cubic TiPd7 in Fm-3m, +1.5% biaxial strain in the (001) plane / hybrid DFT (HSE06) / N(E) within ~0.2 eV of E_F: 0.591 states/eV per atom / strain energy: 3.843 meV/atom / half-trace of the in-plane stress tensor (compression negative): 2.693 GPa
orthorhombic BaO3 in Aea2 / HLE16 / hole effective mass (harmonic mean over directions): 3.382 m_e
Y3TiRu4 in P4/mmm / DFT (PBEsol) / elastic modulus C44: 40.69 GPa / Poisson's ratio (Hill): 0.333 / longitudinal wave velocity of the polycrystalline aggregate: 5.038 km s⁻¹ / polycrystalline transverse sound velocity: 2.519 km s⁻¹ / elastic-constant Debye temperature T_D: 323.4 K
VPt2S6 in C2/m / DFT-LDA / N(E) within ~0.2 eV of E_F: 0.452 states/eV per atom / spin polarisation near the Fermi level: 94.62 % / largest on-site spin moment: 1.018 Bohr magnetons
tetragonal BaMgZnGa2 in I-4m2, -1% uniaxial strain along [110] / DFT (PBEsol) / N(E) within ~0.2 eV of E_F: 0.458 states/eV per atom / strain energy: 0.459 meV/atom / applied uniaxial stress (σ > 0 for tension): -0.708 GPa
rhombohedral Hg5S3SeTe in R3m / MACE-MPA-0 (machine-learned potential) (remark: without LO-TO splitting) / highest Γ-point phonon frequency: 251 1/cm
Sr2GaAl in R3m / HSE06+D3(BJ) (remark: doubtful: differences from other cells or methods may come from unequal k-meshes, smearings or other settings; without LO-TO splitting) / highest Γ-point phonon frequency: 329 1/cm
tetragonal TaPd2Ni in P4/mmm, -3.6% biaxial strain in the (001) plane / PET-OMat-S (machine-learned potential) / average volume per atom: 14.2 Å^3/atom
tetragonal Zr4Hf3TiGe4 in I-42m / PET-MAD-S 1.6 (machine-learned potential) / enthalpy of formation: -0.71 eV atom⁻¹
Hf3ScAg4 in I4mm / r2SCAN+SOC / N(E) within ~0.2 eV of E_F: 0.617 states/eV per atom
wurtzite BP in P6_3mc, +2.25% biaxial strain in the (11-20) plane, other dimensions held / hybrid DFT (HSE06) / calculated direct gap E_g,dir: 3.376 eV / strain energy: 16.89 meV/atom / half-trace of the in-plane stress tensor (compression negative): 9.914 GPa; vs measured: BP (F-43m): smallest direct gap 4.25 eV (film, photo- and electroreflectance)
tetragonal CsInSe2 in I-4m2 / hybrid DFT (HSE06) / calculated direct gap E_g,dir: 2.029 eV
tetragonal Sc3ZnAl2 in P4/mmm / PET-MAD-S 1.6 (machine-learned potential) / wavenumber of the lowest-lying optical phonon at the Brillouin zone centre (negative if imaginary): 121.1 1/cm
tetragonal Ca2AgZn in P4/mmm / PET-OMat-S (machine-learned potential) / B_0: 33 GPa
ZrSc2Pt3Pd3In3 in Imm2 / MACE-MPA-0 (machine-learned potential) / modulus of rigidity (Hill average): 26.70 GPa / Hill-averaged Young's modulus: 74.65 GPa / maximum phonon frequency at Γ (simulation cell): 190.7 1/cm / Poisson's ratio (Hill): 0.398 / longitudinal wave velocity of the polycrystalline aggregate: 3.794 km s⁻¹ / polycrystalline transverse sound velocity: 1.562 km s⁻¹
CdHgC4N4Se2S2 in C2 / r2SCAN+D3(BJ)-ATM / mean electronic dielectric constant ε_∞: 3.491 / directionally averaged long-wavelength refractive index: 1.869